First-principles data

Task: estimate the r2SCAN result for BaP3 [C2/m, #12].
Answer: D_calc 3.82 g/cm3, formation energy ΔEcp relative to the most competing phases -33 meV atom⁻¹ and cohesive energy of the solid 3.89 eV/atom

Q: What does Boltzmann equation in r2SCAN give for SrGa2O4 (strontium gallate) [P63, #173]?
A: The mean relative phonon linewidth at 300 K (r2SCAN) is 11.4 %.

Q: What does r2SCAN give for LaAgOSe [P4/nmm, #129]?
A: The G is 36 GPa and the Young's modulus is 93 GPa.

Task: estimate the r2SCAN result for TiV2C2 [Immm].
Answer: D_calc 5.22 g/cm3, formation energy ΔEcp relative to the most competing phases 10 meV atom⁻¹, cohesive energy of the solid 6.57 eV/atom and Fermi-level density of states 0.36 per eV per atom

Task: estimate the PBEsol result for ZrSnO4 [P2/c].
Answer: D_calc 6.23 g/cm3 and formation energy ΔEcp relative to the most competing phases 45 meV atom⁻¹

Task: estimate the a calculation of effective masses (r2SCAN on HSE06's structure, without spin-orbit coupling) result for MgHg2CdTe4 [I-42m, #121].
Answer: magnitude of the exchange splitting of the conduction band edge 0.00 eV, energy separation to the next conduction band at the CBM 2.11 eV, smallest energy separation to the next band among states near the valence band maximum 0.00 eV, smallest principal effective mass of holes 0.61 mₑ, hole effective mass in the heaviest direction 0.63 mₑ and abs(Ev↑ − Ev↓) 0.00 eV

Q: What does r2SCAN give for WCoB(112) surface [Pnma, #62] (without spin polarization)?
A: The electron work function is 4.89 eV.

Q: What does r2SCAN give for Hf2NbAl [P4/mmm, #123]?
A: The calculated band gap is 0.00 eV.

Task: estimate the r2SCAN+U result for FeAl2O4 (iron aluminate) [I41/amd, #141].
Answer: calculated band gap 2.80 eV

Task: estimate the r2SCAN, with independent particles result for MoSi2-type FeAl2.
Answer: 365 nm k value of the film 2.81 and n_film(365 nm) 3.22

Task: estimate the r2SCAN+rVV10, from the optical spectrum result for ZrNi2Be3 [P6/mmm, #191].
Answer: ωp,intra 4.85 eV

Q: What does r2SCAN with the coupling to phonons give for Ba2MgIn3 [Cm]?
A: The γ (r2SCAN, with SOC correction if any) is 8.89 mJ/(mol K²).

Task: estimate the r2SCAN result for NdFe5Ga7 [Imm2, #44].
Answer: G 65 GPa and Young's modulus 164 GPa

Q: What does r2SCAN give for TaGa2(114) surface [I41/amd, #141]?
A: The electron work function is 4.50 eV.

Task: estimate the r2SCAN+rVV10 result for CdAlSbS [Pmn21, #31].
Answer: D_calc 4.54 g/cm3, formation energy ΔEcp relative to the most competing phases 37 meV atom⁻¹ and cohesive energy of the solid 3.29 eV/atom

Task: estimate the HSEsol result for Mg5Se4S [I-4m2, #119].
Answer: calculated direct band gap 3.63 eV, calculated Eg^SOC 3.50 eV, D_calc 3.10 g/cm3 and formation energy ΔEcp relative to the most competing phases 41 meV atom⁻¹

Task: estimate the r2SCAN result for Heusler Co2NbAl [Fm-3m, #225].
Answer: maximum local magnetic moment 1.20 μB, net magnetization 0.45 T, unsigned degree of spin polarisation at EF 100 % and energy gain of the FM state over the most stable alternative spin configuration 125 meV per magnetic atom
When Co2NbAl (Fm-3m) is measured, the ordered moment is 0.67 μB (for Co) and the saturation moment per atom is 0.338 μB (at 4.2 or 5 K).

Q: What does r2SCANh give for NaN3 (sodium azide) [R-3m, #166]?
A: The E_f is -0.10 eV/atom.
Measurements on it find a formation enthalpy of 21.7 kJ/mol, or 0.0562 eV/atom (298.15 K).

Q: What does r2SCAN give for Ga11Se16 [P-4m2, #115]?
A: The width of the transparency window above the lowest plasmon is 0.83 eV, the width of the hyperbolic energy window is 0.00 eV, the CIELAB chroma is 5, the L* value is 61, the redness (a*) is 0.00 and the b* value is -5.

Q: What does r2SCAN+U give for NiV2O6 [P21/c]?
A: The maximum local magnetic moment is 1.65 μB, the net magnetization is 0.00 T and the energy gain of the FM state over the most stable alternative spin configuration is -2 meV per magnetic atom.

Task: estimate the r2SCAN result for scheelite-type CaZnF4.
Answer: κ_lat along the a axis at 300 K from the phonon Boltzmann equation in r2SCAN 2.34 W/(m K), κph(300 K) parallel to b from the Peierls–Boltzmann equation at the r²SCAN level 2.34 W/(m K), lattice contribution to the c-axis thermal conductivity at 300 K from Boltzmann transport theory at the r2SCAN level 1.71 W/(m K), κ-weighted median phonon MFP (r2SCAN, BTE, 300 K) 3.6 nm, isotropic average of the lattice thermal conductivity tensor at 300 K without isotopic disorder (phonon Boltzmann equation, r2SCAN meta-GGA) 2.14 W/(m K) and 4-phonon to total scattering rate ratio for heat-carrying modes (phonon BTE, r2SCAN, 300 K) 21.3 %

Q: What does HSE06 give for Ti2GeO6 [Ibam]?
A: The calculated direct band gap is 5.67 eV.

Task: estimate the HISS result for Zn2SnGeN4 [Pmn21, #31].
Answer: calculated Eg (HISS) 2.72 eV and calculated HISS minimum direct gap minus fundamental gap 0.00 eV

Q: What does derived from AMSET without the carriers' screening of phonons (r2SCAN's bands fitted to HSE06's, with spin-orbit coupling), and from the phonons' Boltzmann equation (r2SCAN) give for chalcopyrite cadmium silicon arsenide [I-42d, #122]?
A: The peak p-type ZT at 600 K with the lattice thermal conductivity scaled from 300 K is 0.296.